Calculated properties

wurtzite InAs (space group P63mc), +2% uniaxial strain along [0001] / hybrid DFT (HSE06) / computed E_g (direct): 0.334 eV; vs experiment: InAs (wurtzite, P63mc): band gap = 0.48 eV (nanostructure, 10 K, polarized photocurrent spectroscopy)
HfI₂Te₂ (space group P1̄) / PET-MAD-S 1.6+D3(BJ) (machine-learned potential) (remark: without LO-TO splitting) / highest-frequency Γ mode without LO–TO splitting: 229 1/cm
CrCu₃La₂P₄ (space group P4̄m2) / hybrid DFT (HSE06) / electronic density of states near the Fermi level (within about 0.2 eV): 0.149 states/eV per atom / spin polarization ratio near the Fermi energy: -4.90 % / maximum local spin moment: 3.776 μ_B
CrIrTiZn (space group F4̄3m) / WC / total magnetic moment per atom: 0.73 μB per atom
Al₃S₄ (space group C2/m) / MACE-MPA-0 (machine-learned potential) / Hill shear modulus: 37.26 GPa / polycrystalline Young's modulus (Hill): 93.44 GPa / Poisson's ratio ν_H in the Hill approximation: 0.254 / speed of sound (longitudinal, polycrystalline): 6.266 km s⁻¹ / shear sound speed (polycrystalline): 3.599 km s⁻¹ / Debye temperature from elastic constants: 460.6 K
Pd9NiSn2 (space group P4/mmm) / DFT-PBEsol / formation energy per atom: -0.32 eV/atom
MgBi2O4 (space group C2/m), at 6 GPa / SevenNet-l3i5 (machine-learned potential) / V/N: 13.3 Å3/atom
MnPtS₂ (space group R3̄m) / WC / electronic density of states near the Fermi level (within about 0.2 eV): 0.406 states/eV per atom / average Fermi velocity: 4.304 10⁵ m/s / spin polarization ratio near the Fermi energy: 35.02 % / maximum local spin moment: 1.808 μ_B